Calculated properties

Formula & Symmetry & Case & Theory & Remark & Result & lab value \\
\hline
YCu$_{4}$Ag & F$\bar{4}$3m, No. 216 & - & DFT-PBEsol & - & intraband plasma frequency ω$_{p}$ (isotropic average) 3.240 eV; ⟨ρλ⟩ (orientational average) 17.58 10⁻¹⁶ Ω m²; Poisson's ratio (Hill) 0.349; longitudinal acoustic velocity (polycrystalline average) 4.596 km s⁻¹; v$_{t}$ (polycrystal) 2.215 km s⁻¹; Debye temperature Θ$_{D}$ from the average sound velocity 304.0 K & Debye temperature 294 K (calorimetric, relaxation calorimetry) \\
Ti$_{3}$WN$_{2}$ & Imm2, No. 44 & - & DFT-r2SCAN & - & intraband plasma frequency ω$_{p}$ (isotropic average) 3.168 eV; ⟨ρλ⟩ (orientational average) 14.99 10⁻¹⁶ Ω m² & - \\
SrZn$_{2}$Ge$_{2}$ & C2/m, No. 12 & - & vdW-DF-cx & doubtful & intraband plasma frequency ω$_{p}$ (isotropic average) 2.068 eV & - \\
CuZrGe & I4/mmm & on the lattice of CuTiGe & DFT-r2SCAN & doubtful & intraband plasma frequency ω$_{p}$ (isotropic average) 4.454 eV; intraband plasma frequency ω$_{p}$ (E ∥ ab) 4.590 eV; Drude plasma frequency for light polarized along c 4.171 eV; c-axis resistivity–mean free path product 18.84 10⁻¹⁶ Ω m² & - \\
Ba$_{2}$Cu & Amm2, No. 38 & - & DFT (LDA) & doubtful: it relaxed to a cell whose proportions differ from the given one's by over 8% & intraband plasma frequency ω$_{p}$ (isotropic average) 2.892 eV; ⟨ρλ⟩ (orientational average) 20.56 10⁻¹⁶ Ω m² & - \\
MgSn$_{2}$ & P$\bar{6}$2m, No. 189 & - & DFT-r2SCAN & - & intraband plasma frequency ω$_{p}$ (isotropic average) 7.699 eV; intraband plasma frequency ω$_{p}$ (E ∥ ab) 7.889 eV; Drude plasma frequency for light polarized along c 7.304 eV; ⟨ρλ⟩ (orientational average) 9.571 10⁻¹⁶ Ω m²; resistivity–mean free path product in the basal plane 9.423 10⁻¹⁶ Ω m²; c-axis resistivity–mean free path product 9.883 10⁻¹⁶ Ω m² & - \\
Ta$_{2}$WRu & Fm$\bar{3}$m, No. 225 & - & DFT-r2SCAN & - & intraband plasma frequency ω$_{p}$ (isotropic average) 3.829 eV; ⟨ρλ⟩ (orientational average) 23.27 10⁻¹⁶ Ω m² & - \\
BaLaSn2Ge2 & P-3m1 & - & DFT-PBEsol & - & intraband plasma frequency ω$_{p}$ (isotropic average) 3.491 eV; intraband plasma frequency ω$_{p}$ (E ∥ ab) 4.038 eV; Drude plasma frequency for light polarized along c 1.988 eV; ⟨ρλ⟩ (orientational average) 24.19 10⁻¹⁶ Ω m²; resistivity–mean free path product in the basal plane 18.85 10⁻¹⁶ Ω m²; c-axis resistivity–mean free path product 55.78 10⁻¹⁶ Ω m² & - \\
RuO$_{2}$ & P4$_{2}$/mnm, No. 136 & - & DFT-PBEsol & - & intraband plasma frequency ω$_{p}$ (isotropic average) 3.632 eV; intraband plasma frequency ω$_{p}$ (E ∥ ab) 3.606 eV; Drude plasma frequency for light polarized along c 3.683 eV; ⟨ρλ⟩ (orientational average) 11.72 10⁻¹⁶ Ω m²; resistivity–mean free path product in the basal plane 12.14 10⁻¹⁶ Ω m²; c-axis resistivity–mean free path product 10.96 10⁻¹⁶ Ω m² & plasma energy 5.22 eV (Drude term of Drude-Lorentz fit, bulk), plasma energy 3.16 eV (in the basal plane, reflectivity) \\
ScHfCo$_{4}$ & F$\bar{4}$3m, No. 216 & - & DFT-PBEsol & - & intraband plasma frequency ω$_{p}$ (isotropic average) 3.199 eV; ⟨ρλ⟩ (orientational average) 10.96 10⁻¹⁶ Ω m²; Poisson's ratio (Hill) 0.299; longitudinal acoustic velocity (polycrystalline average) 5.721 km s⁻¹; v$_{t}$ (polycrystal) 3.061 km s⁻¹; Debye temperature Θ$_{D}$ from the average sound velocity 434.8 K & - \\
Y$_{3}$N$_{2}$ & R$\bar{3}$m, No. 166 & using the Sc$_{3}$N$_{2}$ cell parameters & DFT-PBEsol & doubtful: a control may not isolate what it is meant to, or may not be quite as described & intraband plasma frequency ω$_{p}$ (isotropic average) 3.337 eV; intraband plasma frequency ω$_{p}$ (E ∥ ab) 3.422 eV; Drude plasma frequency for light polarized along c 3.161 eV; ⟨ρλ⟩ (orientational average) 14.73 10⁻¹⁶ Ω m²; resistivity–mean free path product in the basal plane 13.65 10⁻¹⁶ Ω m²; c-axis resistivity–mean free path product 17.49 10⁻¹⁶ Ω m² & - \\
Au$_{3}$Zn & Pm$\bar{3}$m, No. 221 & - & DFT-PBEsol & - & intraband plasma frequency ω$_{p}$ (isotropic average) 7.710 eV; ⟨ρλ⟩ (orientational average) 8.935 10⁻¹⁶ Ω m²; Poisson's ratio (Hill) 0.435; longitudinal acoustic velocity (polycrystalline average) 3.351 km s⁻¹; v$_{t}$ (polycrystal) 1.139 km s⁻¹; Debye temperature Θ$_{D}$ from the average sound velocity 152.2 K & - \\
In$_{2}$GaTe$_{2}$Se & P$\bar{3}$m1, No. 164 & +3% (11$\bar{2}$0) biaxial strain & DFT-r2SCAN & - & intraband plasma frequency ω$_{p}$ (isotropic average) 5.399 eV; ⟨ρλ⟩ (orientational average) 14.63 10⁻¹⁶ Ω m²; strain energy 11.10 meV per atom; average in-plane stress (σ$_{xx}$ + σ$_{yy}$)/2 (tensile > 0) 2.272 GPa & - \\
PtCuIn$_{4}$ & I422, No. 97 & - & DFT-r2SCAN & - & intraband plasma frequency ω$_{p}$ (isotropic average) 6.955 eV; intraband plasma frequency ω$_{p}$ (E ∥ ab) 7.047 eV; Drude plasma frequency for light polarized along c 6.768 eV; ⟨ρλ⟩ (orientational average) 10.48 10⁻¹⁶ Ω m²; resistivity–mean free path product in the basal plane 10.58 10⁻¹⁶ Ω m²; c-axis resistivity–mean free path product 10.27 10⁻¹⁶ Ω m² & - \\
1T-SiTe$_{2}$ & - & - & DFT-r2SCAN & - & intraband plasma frequency ω$_{p}$ (isotropic average) 3.479 eV; intraband plasma frequency ω$_{p}$ (E ∥ ab) 4.189 eV; Drude plasma frequency for light polarized along c 1.105 eV; ⟨ρλ⟩ (orientational average) 21.68 10⁻¹⁶ Ω m²; resistivity–mean free path product in the basal plane 14.95 10⁻¹⁶ Ω m² & - \\
ZrIrAuZn & I$\bar{4}$m2, No. 119 & - & DFT-PBEsol & doubtful & intraband plasma frequency ω$_{p}$ (isotropic average) 1.640 eV; Drude plasma frequency for light polarized along c 1.395 eV; resistivity–mean free path product in the basal plane 76.69 10⁻¹⁶ Ω m²; c-axis resistivity–mean free path product 65.35 10⁻¹⁶ Ω m² & - \\